DFT results

Q: What does r²SCAN+rVV10 give for Co₂RuW₂Si₄ (P3m1) (remark: doubtful: the gap is so narrow that the bands may be inverted)?
A: The hole mass (harmonic mean over directions) is 0.993 m_e.

Task: estimate the DFT-PBEsol result for CoFe₂Ge (P4/mmm).
Answer: density of states within about 0.2 eV of the Fermi level 0.878 states/eV per atom, mean Fermi velocity 1.863 10⁵ m/s, spin polarisation near the Fermi level -60.93 %, elastic constant C11 236.5 GPa, elastic constant C12 240.5 GPa and elastic constant C13 160.9 GPa

Task: estimate the PBEsol+U result for AuLi₃I₄ (Amm2) (fixed Li₃AgI₄ cell).
Answer: mean electron mass 0.24 electron masses

Q: What does hybrid DFT (HSE06) give for FeKO₃ (Pm3̄m)?
A: The bulk modulus is 120 GPa.

Task: estimate the HSEsol result for Fe9Al2Ga (C2/m) (C2/m order) (remark: doubtful: the cells may be in different spin or electronic states, so their differences needn't come from the stated change).
Answer: density of states within about 0.4 eV of the Fermi level 0.359 states/eV per atom, spin polarisation near the Fermi level -36.18 % and largest spin moment on one atom 2.982 μB

Q: What does hybrid DFT (HSE06) give for W₃Si₄ (I4/mmm)?
A: The density of states within about 0.2 eV of the Fermi level is 0.145 states/eV per atom.

Task: estimate the MACE-MPA-0 (machine-learned potential) result for Ni₃CoSe₄ (P4̄3m) (under biaxial strain of -1.5% in the (110) plane).
Answer: volume 18 Å³ per atom

Q: What does optB88-vdW give for TaSe₂ (R3m) (at 6 gigapascals)?
A: The density of states within about 0.2 eV of the Fermi level is 0.827 states/eV per atom and the mean Fermi velocity is 2.726 10⁵ m/s.

Task: estimate the r²SCAN+rVV10 result for PtSn4S8Se2 (P3m1).
Answer: energy of formation -0.5 eV per atom

Task: estimate the hybrid DFT (HSE06) result for YLi₂NaP₂ (P3̄m1) (fixed NaLi₂AcP₂ cell).
Answer: theoretical smallest direct gap 2.071 eV

Q: What does SCAN give for NbTaLa₂O₈ (C2) (under biaxial strain of -0.8% in the (100) plane) (remark: doubtful)?
A: The mean electron mass is 3.03 electron masses.

Task: estimate the hybrid DFT (HSE06) result for In₂CaO₄ (I4/mmm).
Answer: theoretical band gap 1.9 eV
In the lab, In2CaO4 (orthorhombic, Pnma) shows a band gap of 3.88 eV (powder, diffuse reflectance).

Task: estimate the hybrid DFT (HSE06) result for Hg₂MgPb₃Te₆ (Cmmm) (at 8 gigapascals).
Answer: theoretical band gap 0.0 eV

Task: estimate the DFT (r2SCAN) result for CaCuAs (I41md).
Answer: density of states within about 0.2 eV of the Fermi level 0.234 states/eV per atom and energy relative to the P63/mmc structure 66.93 meV/atom

Q: What does rev-vdW-DF2 give for SnO (Pca2₁)?
A: The hole mass (harmonic mean over directions) is 1.092 m_e and the median energy of the optical transitions is 4.208 eV.

Task: estimate the hybrid DFT (HSE06) result for Li₅SbO₅ (C2/m).
Answer: theoretical band gap 5.0 eV

Q: What does DFT-PBEsol give for Cu6CAs2 (P-31m) (at 10 GPa)?
A: The lattice constant a is 4.578 Å, the lattice constant c is 6.106 Å, the density is 8.138 g/cm³, the mean distance to the nearest neighbour is 2.045 Å and the mean distance from the Cu site to its first shell of neighbours is 1.915 Å.

Task: estimate the r²SCAN-L result for HfZr3Se6Te2 (P3m1) (remark: doubtful: it includes the strain energy of another functional's geometry).
Answer: energy of formation -1.4 eV per atom

Task: estimate the MS-B86bl result for VSnS₄ (P3̄m1).
Answer: net moment 0.2 μB per atom

Task: estimate the MS2 result for SiSn (P4̄m2).
Answer: volume 27 Å³ per atom

Task: estimate the GAM result for Sn₂PbMgTe₄ (Cmmm) (remark: doubtful: the gap is so narrow that the bands may be crossed or inverted).
Answer: theoretical band gap 0.1 eV

Q: What does DFT-PBEsol give for RhTl₂F₆ (Fm3̄m) (ε_[110] = -3%, uniaxial)?
A: The volume is 17 Å³ per atom.

Task: estimate the DFT (r2SCAN) result for As₂Se₃ (P3̄m1).
Answer: theoretical smallest direct gap 0.684 eV
Measurements on As2Se3 (phase not stated) find a smallest direct gap of 2.2 eV (single crystal, optical absorption and photoconduction).

Task: estimate the DFT (r2SCAN) result for Pd₈PtCa₃ (R3̄m).
Answer: bulk modulus 122 GPa

Q: What does DFT-PBEsol give for SnZnMg (P6₃/mmc)?
A: The density of states within about 0.2 eV of the Fermi level is 0.347 states/eV per atom, the shear modulus (Hill average) is 5.47 GPa, the Young's modulus (Hill average) is 15.90 GPa, the elastic constant C11 is 68.75 GPa, the elastic constant C12 is 65.58 GPa and the elastic constant C13 is 40.48 GPa.

Task: estimate the MACE-MPA-0 (machine-learned potential) result for ZnSr₂N₂O₈ (C2/m) (remark: without LO-TO splitting).
Answer: top optical phonon 936 cm⁻¹

Task: estimate the SevenNet-0 (machine-learned potential) result for Ga₃Sr₃Si₂SbO₁₄ (P321).
Answer: elastic constant C44 45.77 GPa, Poisson's ratio (Hill average) 0.308, longitudinal speed of sound in a polycrystal 5.779 km/s, transverse speed of sound in a polycrystal 3.041 km/s and elastic Debye temperature 423.8 K

Q: What does DFT (r2SCAN) give for AuCo2Sn2 (Pmma)?
A: The energy of formation is 0.0 eV per atom.

Task: estimate the DFT (r2SCAN) result for InCo₄Pt (P6̄m2).
Answer: net moment 1.2 μB per atom

Task: estimate the DFT (r2SCAN) result for Pb4SSeTe2 (I4/mmm).
Answer: mean electron mass 0.19 electron masses

Q: What does DFT (r2SCAN) give for double perovskite MoMgBa₂O₆?
A: The median energy of the optical transitions is 8.047 eV.

Task: estimate the TASK result for C₈H₁₈As₂O₄ (C2/m) (at 4 gigapascals).
Answer: theoretical smallest direct gap 5.229 eV